Simulation summary

HSE06 hybrid DFT gives Na2Al2O(BO3)2 [P-31c, No. 163] a calculated least direct gap of 6.14 eV.
HSE06 hybrid DFT gives cesium oxalate (Cs2C2O4) [P2_1/c, No. 14] a calculated least direct gap of 5.93 eV and a calculated band gap with spin-orbit coupling of 5.89 eV.
HSE06 hybrid DFT gives Li3NdOTeSe [P4/nmm, No. 129] (remark: 4f levels left out) a calculated least direct gap of 2.82 eV.
r2SCAN+rVV10 predicts that In2AlN3 [Cmc21] has a calculated least direct gap of 1.35 eV.
HSE06 hybrid DFT gives NaSr3SiS3 [I-43m, No. 217] a calculated least direct gap of 2.39 eV and a calculated band gap with spin-orbit coupling of 2.21 eV.
HSE06 hybrid DFT gives TiTa2V2O10 [P-42_1m, No. 113] a calculated least direct gap of 2.76 eV, a density of 6.82 g/cm³ and an energy above competing phases of 9 meV/atom.
HSE06 hybrid DFT gives La2Pt2O7 [Fd-3m] a calculated least direct gap of 2.92 eV.
HSE06 hybrid DFT gives GaAl4P5 [Cmc2_1, No. 36] a calculated least direct gap of 2.89 eV.
HSE06 hybrid DFT predicts that δ-bismuth triborate has a calculated least direct gap of 5.47 eV, a calculated band gap with spin-orbit coupling of 4.35 eV, a density of 6.36 g/cm³ and an energy above competing phases of 10 meV/atom. Measurements on BiB3O6 (C2) find a band gap of 4.55 eV (single crystal). Measurements on BiB3O6 (C2) find a density of 4.9 g/cm³.
HSE06 hybrid DFT gives copper thiophosphate (Cu3PS4) [I-42m, No. 121] a calculated least direct gap of 2.29 eV.
HSE06 hybrid DFT gives RbCu2PaS4 [C2/m] a calculated least direct gap of 2.11 eV.
r2SCAN+rVV10 gives SbS [C2/c, No. 15] a calculated least direct gap of 1.07 eV.
HSE06 hybrid DFT predicts that LiCaLuMg3N4 [Pm] has a calculated least direct gap of 3.32 eV and a calculated band gap with spin-orbit coupling of 3.32 eV.
HSE06 hybrid DFT gives Cs4BeGa3Ti3O12(AsO4) [P1, No. 1] a calculated least direct gap of 5.50 eV, a calculated band gap with spin-orbit coupling of 5.46 eV, a density of 4.02 g/cm³ and an energy above competing phases of 7 meV/atom.
HSE06 hybrid DFT predicts that SrGdO2F [Pnma, No. 62] has a calculated least direct gap of 4.79 eV.
HSE06 hybrid DFT gives Li2ZnGaAlS5 [C2] a calculated least direct gap of 4.24 eV.